First-principles data

compound, symmetry, system, method, remark, result, experiment
B₂NP, "P3m1, no. 156", "+3% uniaxial strain along [0001], other dimensions held", DFT (PBEsol), without LO-TO splitting, highest zone-center phonon frequency 891 cm⁻¹, -
t-HfO₂, -, +3% biaxial strain in the (110) plane, GW (G0W0@LDA), -, computed smallest direct gap 6.405 eV, "unstrained HfO2 (monoclinic, P21/c): smallest direct gap 5.61 eV (powder, 300 K, diffuse reflectance)"
TiO₂, "P3₂21, no. 154", +0.8% biaxial strain in the (0001) plane, PET-OMAD-S (machine-learned potential), without LO-TO splitting, highest zone-center phonon frequency 962 cm⁻¹, "unstrained TiO2 (rutile, P42/mnm): highest zone-centre phonon 826 cm⁻¹ (single crystal, B2g mode)"
In₈TeSSe₆, "Cm, no. 8", -, r²SCAN+D3(BJ), -, mean electron effective mass 0.12 electron masses, -
CaFCl, "P4/nmm, no. 129", -0.75% biaxial strain in the (001) plane, DFT-LDA, -, strain normal to the (001) plane 0.963 %, -
MnKCsF₄, "I4mm, no. 107", -, DFT (PBEsol), -, density 3.966 g/cm³; mean distance to the nearest neighbour 2.304 Å; lattice constant a 4.265 Å; lattice constant c 13.94 Å; mean distance from the Cs site to its 9 nearest neighbours 3.013 Å, -
Mg3Zn5O8, Pm, -, DFT (PBE), -, lattice constant a 7.737 Å; lattice constant b 3.299 Å; lattice constant c 7.738 Å; density 4.450 g/cm³; mean distance to the nearest neighbour 1.992 Å; β of the conventional cell 94.43 °, -
NiIrGeSi, "Pmc2₁, no. 26", -1.5% uniaxial strain along [010], PET-OMAD-S (machine-learned potential), -, volume 13.6 Å³ per atom, -
Al4PAs3, I-42m, -, DFT (r2SCAN), -, mean electron effective mass 0.31 electron masses, -
Ti₂NbMoO₈, "C2/m, no. 12", -1% biaxial strain in the (010) plane, DFT (PBE), -, computed band gap 0.00 eV, -
AlIn2N3, Cc, -, DFT-LDA, -, computed band gap 0.75 eV, -
Sn₂S₃Se, "Imm2, no. 44", -0.75% biaxial strain in the (001) plane, HSE06@PBE, -, computed smallest direct gap 1.387 eV, -
CsOs2O6, Fd-3m, +1.5% biaxial strain in the (001) plane, DFT (r2SCAN), -, "density of states within about 0.4 eV of the Fermi level 0.620 states/eV per atom; energy relative to the unstrained cell 5.077 meV/atom; mean in-plane stress, positive in tension 3.853 GPa", -
monoclinic Cr₃Te₄, -, -3% biaxial strain in the (010) plane, PET-OMat-S (machine-learned potential), -, volume 23.9 Å³ per atom, -
GeSiO₄, "Cmmm, no. 65", -1% uniaxial strain along [001], GW (G0W0@PBE), -, computed band gap 5.50 eV, -
NbTiCN, "Cm, no. 8", -, SCAN, -, volume 10.5 Å³ per atom, -